Simulation summary

Q: What does PET-OMat-S+D3(BJ) (machine-learned potential) give for LiHg2GaSe4 (I-4, No. 82)?
A: The elastic stiffness coefficient c44 is 18.73 GPa, the polycrystalline Poisson's ratio ν (Hill average) is 0.347, the longitudinal sound speed in the polycrystalline material is 3.116 km s⁻¹, the polycrystalline shear wave velocity is 1.508 km s⁻¹ and the Debye temperature derived from elastic moduli is 170.8 K.

Task: estimate the r2SCAN result for MnS (P63/mmc, No. 194) (remark: not the ground state; doubtful).
Answer: elastic stiffness coefficient c44 26.10 GPa, polycrystalline Poisson's ratio ν (Hill average) 0.317, longitudinal sound speed in the polycrystalline material 5.730 km s⁻¹, polycrystalline shear wave velocity 2.967 km s⁻¹ and Debye temperature derived from elastic moduli 377.2 K
In the lab, MnS (Fm-3m) shows a Debye temperature of 299 K (diffraction, divalent-ion scattering factors, X-ray Debye-Waller factors).

Task: estimate the SevenNet-0 (machine-learned potential) result for Nb3GaC2 (P63/mmc, No. 194).
Answer: elastic stiffness coefficient c44 69.06 GPa, polycrystalline Poisson's ratio ν (Hill average) 0.347, longitudinal sound speed in the polycrystalline material 6.036 km s⁻¹, polycrystalline shear wave velocity 2.921 km s⁻¹ and Debye temperature derived from elastic moduli 408.5 K

Q: What does SevenNet-0 (machine-learned potential) give for Ba2GaAgO4 (P4/mmm, No. 123)?
A: The elastic stiffness coefficient c44 is 16.31 GPa, the polycrystalline Poisson's ratio ν (Hill average) is 0.322, the longitudinal sound speed in the polycrystalline material is 4.179 km s⁻¹, the polycrystalline shear wave velocity is 2.143 km s⁻¹ and the Debye temperature derived from elastic moduli is 276.4 K.

Q: What does HSE06 give for Ba2VInAl2S8 (P-42m, No. 111)?
A: The elastic stiffness coefficient c44 is 12.90 GPa, the largest on-site spin moment is 1.832 μB, the polycrystalline Poisson's ratio ν (Hill average) is 0.279, the longitudinal sound speed in the polycrystalline material is 4.037 km s⁻¹, the polycrystalline shear wave velocity is 2.235 km s⁻¹ and the Debye temperature derived from elastic moduli is 246.5 K.

Task: estimate the MACE-MPA-0 (machine-learned potential) result for Ti7In4 (R-3m, No. 166).
Answer: elastic stiffness coefficient c44 20.08 GPa, polycrystalline Poisson's ratio ν (Hill average) 0.361, longitudinal sound speed in the polycrystalline material 4.225 km s⁻¹, polycrystalline shear wave velocity 1.970 km s⁻¹ and Debye temperature derived from elastic moduli 246.3 K

Task: estimate the EAM (force field) result for NiAg8 (I4/mmm).
Answer: elastic stiffness coefficient c44 53.01 GPa, polycrystalline Poisson's ratio ν (Hill average) 0.358, longitudinal sound speed in the polycrystalline material 3.925 km s⁻¹, polycrystalline shear wave velocity 1.848 km s⁻¹ and Debye temperature derived from elastic moduli 243.0 K

Task: estimate the PET-MAD-S 1.6 (machine-learned potential) result for LuGa2 (P6/mmm, No. 191) (remark: doubtful: it relaxed to a cell whose proportions differ from the given one's by over 8%).
Answer: elastic stiffness coefficient c44 57.76 GPa, polycrystalline Poisson's ratio ν (Hill average) 0.270, longitudinal sound speed in the polycrystalline material 3.963 km s⁻¹, polycrystalline shear wave velocity 2.224 km s⁻¹ and Debye temperature derived from elastic moduli 275.6 K

Task: estimate the PBEsol result for InAlO3 (R3c, No. 161) (using the BiAlO3 cell parameters).
Answer: elastic stiffness coefficient c44 69.67 GPa, polycrystalline Poisson's ratio ν (Hill average) 0.239, longitudinal sound speed in the polycrystalline material 6.396 km s⁻¹, polycrystalline shear wave velocity 3.746 km s⁻¹ and Debye temperature derived from elastic moduli 556.0 K

Task: estimate the MACE-MPA-0 (machine-learned potential) result for Li2Ta2SeS3 (P3m1).
Answer: elastic stiffness coefficient c44 33.40 GPa, polycrystalline Poisson's ratio ν (Hill average) 0.234, longitudinal sound speed in the polycrystalline material 4.258 km s⁻¹, polycrystalline shear wave velocity 2.511 km s⁻¹ and Debye temperature derived from elastic moduli 325.3 K

Task: estimate the PET-OMAD-S (machine-learned potential) result for K2Cu (P6/mmm, No. 191).
Answer: elastic stiffness coefficient c44 9.38 GPa and polycrystalline Poisson's ratio ν (Hill average) 0.353

Task: estimate the PET-OMat-S (machine-learned potential) result for SrPtSi3 (I4mm).
Answer: elastic stiffness coefficient c44 57.60 GPa, polycrystalline Poisson's ratio ν (Hill average) 0.282, longitudinal sound speed in the polycrystalline material 4.995 km s⁻¹, polycrystalline shear wave velocity 2.752 km s⁻¹ and Debye temperature derived from elastic moduli 343.2 K
As measured, SrPtSi3 (I4mm) has a Debye temperature of 343 K (polycrystal, calorimetric, low-temperature heat capacity).